DFT results

- Sr2PtI (space group P21/m, No. 11): HSE06 volume 33.3 Å³ per atom
- NaMgBO3 (space group P-1, No. 2): HSE06+BSE binding energy of the lowest direct exciton 1.075 eV, refractive index at 589 nm with excitons 1.678
- MgYIr2Ga2 (space group P-3m1), -1% biaxial strain in the (0001) plane: HSE06 volume 17.3 Å³ per atom
- LaPt2Al3 (space group P6/mmm, No. 191): r2SCAN resistivity times mean free path, ρλ (along c) 12.97 10⁻¹⁶ Ω m²
- SrCaTi2O6 (space group Imm2): MACE-MPA-0 (machine-learned potential) (remark: without LO-TO splitting) highest zone-center phonon frequency 802 cm⁻¹
- cotunnite hafnium oxide: HSE06 calculated smallest direct gap 5.012 eV [measured: HfO2 (monoclinic, P21/c): smallest direct gap 5.61 eV (powder, 300 K, diffuse reflectance)]
- MgCaO2 (space group R-3m, No. 166), -1.6% biaxial strain in the (0001) plane: r2SCAN strain normal to the (0001) plane 0.747 %
- Ba2SrTiSn2O9 (space group P-3m1, No. 164): SevenNet-l3i5 (machine-learned potential) elastic constant C44 90.16 GPa, highest zone-centre vibration of the computed cell 734.2 cm⁻¹, Poisson's ratio (Hill average) 0.245, longitudinal speed of sound in a polycrystal 6.556 km/s, transverse speed of sound in a polycrystal 3.812 km/s, elastic Debye temperature 524.0 K
- ScIrGa5 (space group P4/mmm, No. 123): HSE06 elastic constant C33 186.1 GPa, elastic constant C44 48.80 GPa, Poisson's ratio (Hill average) 0.295, longitudinal speed of sound in a polycrystal 4.645 km/s, transverse speed of sound in a polycrystal 2.504 km/s, elastic Debye temperature 323.1 K
- Be2SnGeSb2As2 (space group C2, No. 5): PBEsol formation energy -0.02 eV per atom
- In2Al3N5 (space group R3m): PBEsol lowest optical phonon at the zone centre (negative if imaginary) 61.09 cm⁻¹
- Al3PAsSb (space group C222, No. 21): PET-OMat-S (machine-learned potential) volume 24.6 Å³ per atom
- BaScPdCd (space group R3m, No. 160): MACE-MPA-0 (machine-learned potential) bulk modulus 27 GPa
- Co2TaSi2 (space group I4/mmm, No. 139): RPA@r2SCAN formation energy -0.36 eV per atom
- Cu3In3SeS5 (space group P31m, No. 157): HSE06 volume 22.2 Å³ per atom
- NbW2Mo9 (space group Immm, No. 71): HISS calculated band gap 0.00 eV